Computed values

When NbVW₂ [F-43m] is calculated with PET-OMAD-S (machine-learned potential), the longitudinal acoustic velocity (polycrystalline average) is 4.767 km/s, the isotropic aggregate V_S is 2.205 km/s and the Debye temperature from elastic constants is 296.7 K. When TaNb₂V₃Mn₆ [Cmmm] is calculated with AM05 (remark: doubtful: it includes the strain energy of another functional's geometry), the enthalpy of formation is -0.2 eV atom⁻¹. We ran QSGW on Mg₂ZrO₄ [C2/m] and found that its theoretical minimum direct band gap is 7.408 eV. We ran DFT-r2SCAN on BaTlSe₆I [P-6m2] and found that its density is 4.754 g/cm³, its mean nearest-neighbour (NN) spacing is 2.709 Å, its length of lattice vector a is 6.630 Å, its lattice constant c is 8.648 Å and its mean radius of the first coordination shell around the selenium site is 2.235 Å. When CsLiMgS₂ [C2/m] is calculated with DFT-HSE06 (remark: without LO-TO splitting), the top zone-centre optical mode is 414 cm^-1. When ZrAl₂Si [I4/mmm] is calculated with HISS+SOC, the V/N is 16 A^3/atom. We ran GFN1-xTB (tight binding) on ramsdellite-type TiO₂ (biaxially strained by +1.2% in the (100) plane) and found that its E_strain is 1.982 meV atom⁻¹ and its average in-plane stress (tensile positive) is 2.673 GPa. We ran PET-OMAD-S (machine-learned potential) on marcasite FeTe2 [Pnnm] (at 4.5 GPa) and found that its V/N is 20 A^3/atom. Experimentally, FeTe2 (Pnnm) at ambient pressure has a volume of 21.44 Å³/atom (diffraction). When LaGaSiN [P4/nmm] is calculated with DFT-HSE06, the enthalpy of formation is -0.7 eV atom⁻¹. When ZnTlAs₃O₆ [R3] is calculated with DFT-PBEsol (remark: without LO-TO splitting), the top zone-centre optical mode is 773 cm^-1. We ran DFT-PBEsol on Y₂ScInO [P4/mmm] and found that its bulk modulus B_0 is 94 GPa. When BeZn₂S₂Te [Imm2] is calculated with DFT-r2SCAN, the enthalpy of formation is -0.8 eV atom⁻¹. We ran DFT-PBEsol on NiAl₂ [Immm] and found that its electronic DOS in a window of about ±0.2 eV centered on the Fermi energy is 0.273 states/eV per atom and its average electron speed at the Fermi level is 7.536 10⁵ m/s. We ran PET-OMAD-S (machine-learned potential) on Au₅Sn [R32] (P = 20 GPa) and found that its V/N is 16 A^3/atom. Measurements on Au5Sn (R32) at ambient pressure find a volume of 17.88 Å³/atom (diffraction). We ran DFT-HSE06 on SrIrNiZn [R3m] and found that its theoretical energy band gap is 0.0 eV. When In₃Ga₂AlSb₆ [Pmm2] is calculated with DFT-r2SCAN, the length of lattice vector a is 4.494 Å, the cell length b is 4.495 Å, the lattice constant c is 19.02 Å, the density is 5.367 g/cm³ and the mean nearest-neighbour (NN) spacing is 2.729 Å.